We ran r²SCAN on Hf₂Pd [No. 139] and found that its theoretical density is 13.31 g/cc, its formation energy ΔEcp relative to the most competing phases is -59 meV atom⁻¹, its cohesive energy (E_coh) is 6.12 eV per atom and its D(EF) is 0.58 per eV per atom.
When Cr₂RuO₆ [No. 65] is calculated with GGA-PBE, the largest atomic magnetic moment is 1.75 μB, the magnetisation μ0M is 0.32 T and the magnitude of the spin polarisation P at the Fermi energy is 52 %.
We ran HSE on CsCrO2 [I-42d] and found that its calculated minimum direct energy gap is 1.77 eV.
When Cu₃SbSe₃ [No. 148] is calculated with DD-r2SCANH with spin-orbit coupling, the calculated band gap is 0.99 eV. Experimentally, Cu3SbSe3 (Pnma) has a band gap of 0.95 eV (powder, 295 K, optical absorption edge).
When LuB₂C [No. 127] is calculated with r²SCAN, the volume is 10.2 A^3/atom.
We ran PBEsol+DMFT at 600 K on dilithium manganese silicate [No. 82] (double counting: following, kelvin: 600) and found that its proportion of states on the magnetic ions at the poorer edge of the DMFT band gap, defined as 0 if the gap is absent or set by a broad band is 0.0 % and its DMFT average long-lived local moment per Mn atom is 4.8 μB.
When HgCl2 [Pnma] is calculated with r²SCAN, the optical dielectric constant calculated with r2SCAN is 3.66.
We ran r2SCAN+rVV10 on NaLaOs4P4 [P4/mmm] and found that its formation energy is -0.63 eV per atom.
We ran r2SCAN+U linear response, Monte Carlo on Fe₃RhF₁₂ [No. 167] (transition: Néel) and found that its T_N (linear response) is 227 K.
We ran LDA against the same structure on strontium metatantalate [No. 123] (compare: structure) and found that its relative energy ΔE_LDA with respect to the trial's reported lower-energy structure is 22 meV atom⁻¹.
We ran r²SCAN on KH3CO [P21/m] and found that its net magnetic moment μ is 0.00 μB/atom.
We ran r2SCAN+U on ferric fluoride [No. 20] and found that its theoretical density is 3.22 g/cc and its formation energy ΔEcp relative to the most competing phases is 177 meV atom⁻¹. Experiment gives FeF3 (D0_12, R-3c) a density of 3.52 g/cm³.
When TiMn₂N [No. 123] is calculated with r2SCAN+rVV10, the volume is 11.4 A^3/atom.
We ran GGA-PBE on Cr₂TaO₆ [No. 136] and found that its compression modulus is 222 GPa.
When Tm₃Lu₃AuBi₂ [No. 189] is calculated with r²SCAN (remark: 4f levels left out), the calculated band gap is 0.00 eV.
We ran evGW0 from r2SCAN on anhydrous calcium sulfate [No. 141] and found that its lowest direct quasiparticle bandgap at the evGW₀ level is 10.22 eV.
We ran r²SCAN on ScZrTaB₆ [No. 160] and found that its rigidity modulus is 250 GPa and its Young modulus is 566 GPa.
When Li₄PbS₃ [No. 166] is calculated with HSE, the calculated minimum direct energy gap is 2.99 eV.
We ran GGA-PBE on Ta₅Cu₃Si₅ [No. 8] and found that its volume is 14.6 A^3/atom.
When Na₂BaRuO₅ [No. 140] is calculated with r²SCAN, the volume is 15.6 A^3/atom.
We ran r2SCAN+rVV10 on Mg₂ZnS₃ [No. 164] and found that its volume is 17.0 A^3/atom.
We ran PBE+U on nickel(II) metaborate [No. 15] and found that its formation energy is -2.26 eV per atom.
We ran r2SCAN+U on Sc2V3F15 [P2/m] and found that its volume is 15.8 A^3/atom.
When MnWF5 [I-4] is calculated with r2SCAN with spin-orbit coupling in second variation, the orbital contribution μL to the moment of the most magnetic atom in r²SCAN is 0.004 μB.